First-principles data

At the PET-OMat-S (machine-learned potential) level, wurtzite InP (P63mc) (remark: without LO-TO splitting) shows a highest zone-center phonon of 312 cm-1. As measured, InP (zinc blende (B3), F-43m) has a highest zone-centre phonon of 306.9 cm⁻¹ (confocal micro-Raman). According to PET-MAD-S 1.6+D3(BJ) (machine-learned potential), SiH (P-3m1) (-1% biaxial strain in the (0001) plane) (remark: without LO-TO splitting) has a highest zone-center phonon of 2194 cm-1. According to EAM (force field), Fe3Pt4Ni5 intermetallic (Pmmm) (remark: without LO-TO splitting) has a highest zone-center phonon of 272 cm-1. At the MACE-MPA-0 (machine-learned potential) level, the strontium calcium titanium oxide Sr2CaTi2O7 (I4mm) (remark: without LO-TO splitting) shows a highest zone-center phonon of 701 cm-1. At the PBE level, the calcium strontium hafnium oxide CaSrHf2O6 (Amm2) (remark: without LO-TO splitting) shows a highest zone-center phonon of 777 cm-1. At the PET-OMat-S (machine-learned potential) level, FeCo3B4 (Pm) (remark: without LO-TO splitting) shows a highest zone-center phonon of 707 cm-1. According to PBE, the potassium aluminum fluoride KAlF4 (I-4m2) (remark: without LO-TO splitting) has a highest zone-center phonon of 759 cm-1. According to LDA, Au5HCl4 (I4/mmm) (remark: doubtful: it relaxed to a cell whose proportions differ from the given one's by over 8%; without LO-TO splitting) has a highest zone-center phonon of 281 cm-1. According to EAM (force field), FeNi6Al intermetallic (P4/mmm) (remark: without LO-TO splitting) has a highest zone-center phonon of 346 cm-1. At the SevenNet-0+D3(BJ) (machine-learned potential) level, the lithium strontium aluminum telluride Li3SrAlTe4 (P-43m) (remark: without LO-TO splitting) shows a highest zone-center phonon of 369 cm-1. According to MACE-MPA-0 (machine-learned potential), RbLi4La intermetallic (P6/mmm) (uniaxial strain ε = -2% along [0001]) (remark: without LO-TO splitting) has a highest zone-center phonon of 263 cm-1. According to Stillinger-Weber (force field), HgZnSe2 (P3m1) (remark: without LO-TO splitting) has a highest zone-center phonon of 323 cm-1. According to CHGNet 0.3.0 (machine-learned potential), cubic CsPbBr3 (uniaxial strain ε = -1% along [110]) (remark: without LO-TO splitting) has a highest zone-center phonon of 98 cm-1. According to PET-OMAD-S+D3(BJ) (machine-learned potential), BaHfS3 (P4mm) (remark: without LO-TO splitting) has a highest zone-center phonon of 367 cm-1. At the Tersoff (force field) level, 4H-SiC (uniaxial strain ε = -2% along [11-20]) (remark: without LO-TO splitting) shows a highest zone-center phonon of 1006 cm-1. Experimentally, unstrained SiC (3-layer polytype, F-43m) has a highest zone-centre phonon of 795 cm⁻¹ (Raman). According to SevenNet-0 (machine-learned potential), InAlS3 (R-3) (remark: without LO-TO splitting) has a highest zone-center phonon of 341 cm-1.